First-principles data

With TASK, we obtain for antifluorite sodium selenide (at 3 GPa) an effective mass of electrons of 0.33 m_0.
With PBE+D3(BJ), we obtain for zinc-blende BP (F-43m) (-4.5% biaxial strain in the (111) plane) an effective mass of electrons of 0.37 m_0. Experiment gives unstrained BP (zincblende, F-43m) an electron mass of 0.67 m_e (300 K).
Calculations on rhombohedral LiS2Sc (R-3m) with DFT-LDA yield an effective mass of electrons of 0.52 m_0.
With RPBE, we obtain for zinc-blende cadmium selenide (F-43m) (+1% biaxial strain in the (001) plane) an effective mass of electrons of 0.06 m_0. In experiments on CdSe (F-43m), the electron mass is 0.119 m_e (film, doped, 10.5 nm, 4.2 K, cyclotron resonance).
With DFT-LDA, we obtain for rutile stannic oxide (-2.4% biaxial strain in the (001) plane, other dimensions held) an effective mass of electrons of 0.20 m_0. As measured, unstrained SnO2 (rutile, P42/mnm) has an electron mass of 0.24 m_e.
With DFT (PBEsol), we obtain for tetragonal ordered Sc0.5Al0.5N (P-4m2) (+1.5% biaxial strain in the (100) plane, other dimensions held) an effective mass of electrons of 0.64 m_0.
With DFT (PBEsol), we obtain for zinc(II) selenide (-0.75% biaxial strain in the (001) plane) an effective mass of electrons of 0.09 m_0. As measured, unstrained ZnSe (zincblende, F-43m) has an electron mass of 0.14 m_e (300 K).
Calculations on magnesia with DFT (PBE) yield an effective mass of electrons of 0.35 m_0.
With r2SCAN meta-GGA, we obtain for trigonal AlInN3Sc (P3m1) an effective mass of electrons of 0.57 m_0.
With mBJ, we obtain for cubic Mg3PbSe4 (P-43m) an effective mass of electrons of 0.65 m_0.
With DFT (PBEsol), we obtain for tetragonal GaN2Y (P-4m2) (-1% biaxial strain in the (001) plane) an effective mass of electrons of 0.23 m_0.
With DFT-LDA, we obtain for hexagonal As4ClKO6 (P6/mmm) an effective mass of electrons of 1.01 m_0.